Simulation summary

- Ti5Nb (P6/mmm), Hf substituting for Ti (14-fold site), 1 in 30: PBE density of states within about 0.4 eV of the Fermi energy 1.324 states/eV per atom
- BN (#42), 2D sheet, 4-layer: HSE06@PBE ionization energy 6.50 eV
- CaMnCoP2 (#119), neutral Co on the Mn site, 25-atom supercell, referenced to the pure elements: PBEsol E_f -0.14 eV
- rutile IrO2: optB86b-vdW density of states within about 0.2 eV of the Fermi energy 0.486 states/eV per atom
- Al3P2As (P3m1), (11-20) surface, 5.9 Å film: RPBE+D3 (remark: doubtful: it includes the strain energy of another functional's geometry) surface energy σ 1.03 J/m^2
- Zn3S2Se (#44), (100) face, 7.7 Å thick layer: PBEsol conduction band minimum below the vacuum level 3.66 eV
- ordered SnSe1.25S0.75 (#8), 2D sheet, 3-layer: PBE+D3(BJ) cleavage energy 0.39 J/m^2
- GaAlNP (#156), (11-20) face, 7.0 Å thick layer: PBEsol conduction band minimum below the vacuum level 3.99 eV
- B1 SrO, (001) face, 13.0 Å thick layer: PBE computed minimum direct energy gap 2.417 eV [lab value: bulk SrO (NaCl type, Fm-3m): smallest direct gap 5.79 eV (single crystal, 2 K, direct gap at X point)]
- SnCuO2 (P4mm), sheet, 3 layers: LDA (remark: doubtful) density of states within about 0.2 eV of the Fermi energy 0.485 states/eV per atom
- Pu2C3-type La2C3, neutral C interstitial, supercell of 40 atoms, under lanthanum-rich conditions: r2SCAN+D3(BJ) E_f 3.10 eV
- MnAuSb (#216), Cr replacing Mn, 1 in every 8 substituted: PBEsol (remark: not the ground state) density of states within about 0.4 eV of the Fermi energy 0.509 states/eV per atom, near-E_F spin polarization -24.10 %, total spin magnetic moment of the cell 36.69 μ_B, largest local magnetic moment (spin contribution) 4.117 μ_B
- petedunnite (CaZnSi2O6) (#15): PBEsol ρ 3.859 g/cm3, avg. NN distance r_NN 1.735 Å, a-axis lattice constant 9.824 Å, unit cell dimension b 8.928 Å, c lattice constant 5.259 Å, β angle of the conventional unit cell 106.0 deg [lab value: a = 9.796, b = 8.978, c = 5.251 Å (X-ray diffraction, on the paper's own axes)]
- VOCl (#59): LDA average volume per atom 15.1 Å³/atom [lab value: volume 16.44 Å³/atom (diffraction)]
- Fe2PtNi3 (#123), (110) face, 7.3 Å thick layer: PBEsol density of states within about 0.2 eV of the Fermi energy 1.115 states/eV per atom, near-E_F spin polarization -64.99 %, largest local magnetic moment (spin contribution) 2.949 μ_B
- ThCr2Si2-type BaRh2As2, (101) face, 3.8 Å thick layer: r²SCAN avg. NN distance r_NN 2.552 Å, film thickness (nucleus to nucleus) 2.580 Å, minimum nearest-neighbour distance 2.352 Å
- InAlSbAs (P3m1), (11-20) surface, 15.3 Å film: r2SCAN+D3(BJ)-ATM conduction band minimum below the vacuum level 4.08 eV
- InGaAlAs3 (#156), (11-20) face, 4.2 Å thick layer: PBE surface energy σ 0.42 J/m^2
- SnCdSSe (#160), 2D sheet, thickness 1 layer: HSE06@PBE (remark: doubtful) ionization energy 6.14 eV
- Cu2MnSn (Cmcm), (001) surface, 4.3 Å film: PBEsol density of states within about 0.2 eV of the Fermi energy 0.573 states/eV per atom, largest local magnetic moment (spin contribution) 3.740 μ_B
- PtCuAl4 (#123): PBEsol density of states within about 0.2 eV of the Fermi energy 0.343 states/eV per atom
- hcp Ru (P63/mmc), neutral B interstitial, 36-atom cell: r²SCAN density of states within about 0.4 eV of the Fermi energy 0.729 states/eV per atom
- ScNbGa2, (110) film, about 8 Å thick: PBE work function 3.73 eV
- ordered W0.25Mo0.75S2 (#187), Br replacing S (site 4 of 4), 1 in every 24 substituted: LDA (remark: doubtful: it includes the strain energy of another functional's geometry) substitution energy 1.71 eV
- trigonal GeSb4Te7, Ti replacing Sb (site 1 of 2), dopant: Ti, 25%: LDA computed energy of the lowest unoccupied state relative to the highest occupied state 0.000 eV
- HfTiSi4 (Amm2), Ga substituting for Si (site 3 of 4), 25% Ga: PBEsol a-axis lattice constant 3.624 Å, unit cell dimension b 3.629 Å, mean distance between the dopant and its 8 nearest neighbours 2.670 Å, ΔV_atom/V_atom 2.232 %
- MnTiO3-II, Mg replacing Mn, 1 in every 8 substituted: PBEsol a-axis lattice constant 5.102 Å, c lattice constant 13.80 Å, mean distance between the dopant and its 6 nearest neighbours 2.097 Å, ΔV_atom/V_atom -0.191 %
- SnSi5C3Ge3 (Pm): rev-vdW-DF2 (remark: doubtful: it includes the strain energy of another functional's geometry) formation energy 0.28 eV per atom
- GaIn2H9 (#164): PET-MAD-S 1.6 (machine-learned potential) B_0 53 GPa
- InGaAlSb3 (#156), Si replacing Al, 1 in every 4 substituted: PBEsol computed energy of the lowest unoccupied state relative to the highest occupied state 0.000 eV
- ordered Hf0.5Zr0.5O2 (#59), (100) face, 5.4 Å thick layer: HSE06@PBE computed minimum direct energy gap 4.414 eV
- MgCdZnO3 (#156), (11-20) face, 5.0 Å thick layer: vdW-DF-C09 (remark: doubtful: it includes the strain energy of another functional's geometry) surface energy σ 1.31 J/m^2